Experiment gives NbS2 (P63/mmc) a band gap of 0 eV (a metal, no gap). When 1T-NbS2 is calculated with rVV10, the calculated band gap is 0.0 eV.
When Bi2LaAlO6 (No. 123) is calculated with DFT (r2SCAN), the energy of formation is -1.8 eV/atom.
We ran DFT (LDA) on Au2Ag2Sn3 (Amm2) (remark: doubtful: it includes the strain energy of another functional's geometry) and found that its energy of formation is 0.0 eV/atom.
When Hf3Ni4 (No. 139) is calculated with r²SCAN+rVV10, the density of states within about 0.2 eV of the Fermi level is 0.894 states/eV per atom.
We ran DFT (r2SCAN) on Pb8Si7C (R3m) and found that its density of states within about 0.4 eV of the Fermi level is 0.183 states/eV per atom.
We ran HSEsol on RbGaBiH (No. 156) and found that its mean electron mass is 0.03 m_e.
When SrAg2SiS3Se (P1) is calculated with MACE-MPA-0+D3(BJ) (machine-learned potential), the bulk modulus is 52 GPa.
When Sc2ZrAs3 (No. 139) is calculated with SCAN+rVV10, the density of states within about 0.2 eV of the Fermi level is 0.276 states/eV per atom.
We ran DFT (LDA) on LaAsSb (P4/nmm) (remark: doubtful) and found that its density of states within about 0.2 eV of the Fermi level is 0.730 states/eV per atom.
We ran PET-OMat-S (machine-learned potential) on Ag2Zn3Tl3 (No. 155) (remark: without LO-TO splitting) and found that its top optical phonon is 158 cm-1.
We ran hybrid DFT (HSE06) on Cd3PbS2Te2 (No. 160) and found that its energy of formation is -0.5 eV/atom.
When Co5Ir (P4/mmm) (-0.5% biaxial strain in the (001) plane) is calculated with OFR2, the net moment is 1.4 μB/atom.